At the HSE06 level, a two-dimensional structure of trigonal ordered Hf$_{0.75}$Ti$_{0.25}$S$_{2}$ (P-3m1, No. 164) (3 layers) shows a calculated smallest direct gap of 1.402 eV.
According to HSE06, neutral $\mathrm{S_{Se}}$ in a sheet of SSeW (36-atom cell) has a calculated widest gap near the Fermi level of 2.246 eV and a calculated gap between filled and empty levels of 2.246 eV.
According to revTPSS, a (11-20)-oriented surface of hexagonal ordered MgCl$_{1.5}$Br$_{0.5}$ (P-6m2, No. 187) (10.8 Å film) has an ionization potential of 6.7 eV.
At the PET-OMAD-S (machine-learned potential) level, a (010)-oriented surface of orthorhombic TiW (Cmmm, No. 65) (11.4 Å film) shows a surface energy of 2.4 J/m².
According to GGA-PBE, monoclinic ordered TaAs$_{1.5}$P$_{0.5}$ (C2/m, No. 12) has a formation energy of -0.5 eV per atom.
According to LDA, a (100)-oriented surface of tetragonal Ga$_{2}$InSb$_{3}$ (I-4m2, No. 119) (4.4 Å film) has an ionization potential of 4.8 eV.
At the LAK level, $\mathrm{Al_{Si}}$ (site 1 of 2) in trigonal C$_{2}$SiTi (P3m1, No. 156) (1 in 8) (remark: doubtful: it includes the strain energy of another functional's geometry) shows a substitution energy of 1.4 eV.
According to LDA, a two-dimensional structure of β-gallium(II) sulfide (P6$_{3}$/mmc, No. 194) (1 layer) has a mean electron effective mass of 0.54 electron masses.
According to GGA-PBEsol, $\mathrm{Al_{Sn}}$ in rhombohedral ordered Sn$_{0.1}$Ge$_{0.9}$ (R3m, No. 160) (1 in 4) has a lattice constant a of 4.050 Å, a lattice constant c of 50.05 Å, a mean distance from the doped site to its 4 nearest neighbours of 2.452 Å and a change in volume per atom of -1.302 %.
At the AM05 level, the (010) surface of Hf2TaNbC4 (C2/m) (8.1 Å film) shows a density of states within about 0.2 eV of the Fermi level of 0.277 states/eV per atom.
According to GGA-PBEsol, a (001)-oriented surface of tetragonal AgTa (P4/nmm, No. 129) (12.1 Å film) has a surface energy of 4.1 J/m².
At the r²SCAN level, a (10-10)-oriented surface of 6H-zinc sulfide (10.9 Å film) shows a surface energy of 0.9 J/m².
According to r²SCAN+rVV10, neutral $\mathrm{Vac_{Sb}}$ (site 4 of 6) in trigonal AlGa$_{5}$Sb$_{6}$ (P3m1, No. 156) (36-atom cell, from the pure elements) (remark: doubtful: it includes the strain energy of another functional's geometry) has a formation energy of 3.4 eV.
At the BLYP level, $\mathrm{Au_{Mg}}$ (site 2 of 3) in tetragonal GaLiMg$_{6}$O$_{8}$ (P4/mmm, No. 123) (1 in 12) shows a net spin moment of the cell of 1 μB and a largest spin moment on one atom of 0.462 μB.
According to PBE+D3, triclinic AlAsGa$_{3}$In$_{2}$P$_{5}$ (P1, No. 1) has a hole mass (harmonic mean over directions) of 0.184 m_e.
At the LDA level, a two-dimensional structure of orthorhombic antimony selenide (Pnma, No. 62) (3 layers) shows an ionization potential of 5.2 eV. When Sb2Se3 (orthorhombic, Pbnm setting, Pnma) is measured, the ionisation energy is 5.13 eV ((100) face, XPS valence band edge and secondary electron cut-off).
At the GGA-PBEsol level, the (100) surface of IrPtSi2 (Pmn21) (3.5 Å film) shows a density of states within about 0.4 eV of the Fermi level of 0.611 states/eV per atom.
At the revTPSS level, $\mathrm{P_{O}}$ (site 1 of 2) in tetragonal ordered Hf$_{0.5}$Zr$_{0.5}$GeO$_{4}$ (I-4, No. 82) (1 in 16) (remark: doubtful: it includes the strain energy of another functional's geometry) shows a substitution energy of 7.1 eV.
At the r²SCAN level, neutral $\mathrm{O_{i}}$ in tetragonal Al$_{3}$CuIrNi (P4mm, No. 99) (24-atom cell) shows a density of states within about 0.4 eV of the Fermi level of 0.256 states/eV per atom.
According to GGA-PBEsol, a (001)-oriented surface of α-PbO2-type germanium dioxide (Pbcn, No. 60) (9.6 Å film) has a mean distance to the nearest neighbour of 1.797 Å, a distance between the film's outermost nuclei of 9.190 Å and a shortest distance between two atoms of 1.744 Å.
At the GGA-PBE level, a (110)-oriented surface of orthorhombic ordered Ge$_{0.5}$Si$_{0.5}$O$_{2}$ (C222$_{1}$, No. 20) (15.0 Å film) (remark: doubtful: it includes the strain energy of another functional's geometry) shows a surface energy of 1.0 J/m².
At the r²SCAN level, a (001)-oriented surface of orthorhombic CoFe (Imma, No. 74) (4.0 Å film) shows a net magnetic moment of 2.3 μB per atom.
According to vdW-DF-cx, a (11-20)-oriented surface of anti-NiAs-type niobium nitride (9.0 Å film) (remark: doubtful: it includes the strain energy of another functional's geometry) has a surface energy of 3.2 J/m².
At the LDA level, $\mathrm{Co_{Pt}}$ (site 2 of 3) in monoclinic PdPt$_{3}$Si$_{4}$ (Pm, No. 6) (under +1.5% of biaxial strain in the (010) plane (on the ordered crystal's own axes), 16.7% Co) shows a lattice constant a of 5.622 Å, a lattice constant b of 3.414 Å, a lattice constant c of 6.016 Å, a mean distance from the doped site to its 10 nearest neighbours of 2.576 Å and a change in volume per atom of -2.529 %.
At the GGA-PBE level, cubic In$_{3}$La (Pm-3m, No. 221) shows a lattice constant a of 4.801 Å. In experiments on it, a = 4.732 Å.
According to LDA, a two-dimensional structure of hexagonal tungsten dioxide (P6$_{3}$/mmc, No. 194) (2 layers) has a calculated smallest direct gap of 1.660 eV.
According to GGA-PBE, $\mathrm{As_{Se}}$ in a sheet of gallium selenide (1 in 18) has a substitution energy of 1.6 eV.
At the PBEsol+U level, orthorhombic Ba$_{2}$HfO$_{9}$SrTi$_{2}$ (Cmmm, No. 65) shows a mean electron effective mass of 0.65 electron masses.
At the LDA level, a (010)-oriented surface of monoclinic In$_{4}$Sn (C2/m, No. 12) (5.3 Å film) shows a calculated band gap of 0.0 eV.
At the GGA-PBE level, a (11-20)-oriented surface of trigonal CCrMoN (P3m1, No. 156) (4.2 Å film) (remark: doubtful) shows a density of states within about 0.2 eV of the Fermi level of 0.628 states/eV per atom.
According to GGA-PBEsol, a (010)-oriented surface of M'-yttrium tantalate (16.3 Å film) has an ionization potential of 7.6 eV.
According to GGA-PBEsol, the (110) surface of GaAlN2 (P4/mmm) (10.3 Å film) has a surface energy of 1.2 J/m².